When Y3Sc2InN6 [P2/m] is calculated with DFT-LDA (remark: doubtful: it includes the strain energy of another functional's geometry), the energy of formation is -1.80 eV/atom. We ran PET-MAD-S 1.6 (machine-learned potential) on InAl6PAs6 [Imm2] and found that its energy of formation is -0.59 eV/atom. We ran DFT (PBE) on HfSnO4 [Pnc2] and found that its energy of formation is -2.58 eV/atom. When KMnVO4 [Pnma] is calculated with PBE+U, the energy of formation is -2.29 eV/atom. When HfPtSe2Te2 [P2/m] is calculated with PET-OMAD-S (machine-learned potential) (remark: doubtful: it includes the strain energy of another functional's geometry), the energy of formation is -0.60 eV/atom. When ordered AlP0.8Sb0.2 [I-4] is calculated with RPBE (remark: doubtful: it includes the strain energy of another functional's geometry), the energy of formation is -0.51 eV/atom. When Sr2HfZrO6 [Pmna] is calculated with DFT (PBE) (remark: doubtful: it includes the strain energy of another functional's geometry), the energy of formation is -3.36 eV/atom. When zinc-blende GaN [F-43m] is calculated with MACE-MPA-0 (machine-learned potential), the energy of formation is -0.52 eV/atom. In experiments on GaN (P63mc), the formation enthalpy is -100 kJ/mol. When ordered Al0.5In0.5N [P3m1] is calculated with DFT-LDA (remark: doubtful: it includes the strain energy of another functional's geometry), the energy of formation is -0.67 eV/atom. We ran DFT (PBEsol) on KNbNCl [P-6m2] and found that its energy of formation is -0.60 eV/atom. When K2V2OF10 [P2/c] is calculated with PBE+U, the energy of formation is -2.96 eV/atom. When CaZnPt2F12 [P-1] is calculated with DFT (PBEsol), the energy of formation is -2.13 eV/atom. We ran DFT (PBEsol) on NiFe [P-6m2] and found that its energy of formation is 0.02 eV/atom. We ran DFT (PBE) on MoNbCN [R3m] (remark: doubtful: it includes the strain energy of another functional's geometry) and found that its energy of formation is -0.45 eV/atom. When Eu2Mn5Al12 [R-3m] is calculated with PBE+U, the energy of formation is -0.23 eV/atom. We ran DFT (PBE) on ordered Zr0.25Hf0.75Si [Pmm2] (remark: doubtful: it includes the strain energy of another functional's geometry) and found that its energy of formation is -0.51 eV/atom. We ran DFT (PBEsol) on alpha-quartz GeO2 and found that its energy of formation is -1.66 eV/atom. As measured, it has a formation enthalpy of -537.6 kJ/mol (hexagonal). We ran PBE+U on Sr2FeF6 [Cmce] and found that its energy of formation is -3.66 eV/atom. We ran LAK on W2SSeTe2 [P3m1] (remark: doubtful: it includes the strain energy of another functional's geometry) and found that its energy of formation is -0.26 eV/atom. We ran DFT (PBE) on Hg6Se5Te [P3m1] and found that its energy of formation is -0.19 eV/atom. When TiSiO4 [P2] is calculated with r²SCAN+D3(BJ), the energy of formation is -3.10 eV/atom. When GaIn2P3 [I-4m2] is calculated with PET-OMAD-S (machine-learned potential), the energy of formation is -0.25 eV/atom. When Hf2TiN3 [P-3m1] is calculated with DFT (PBE), the energy of formation is -1.73 eV/atom. When SbNbF8 [C2/m] is calculated with DFT (PBE) (remark: doubtful: it includes the strain energy of another functional's geometry), the energy of formation is -2.58 eV/atom.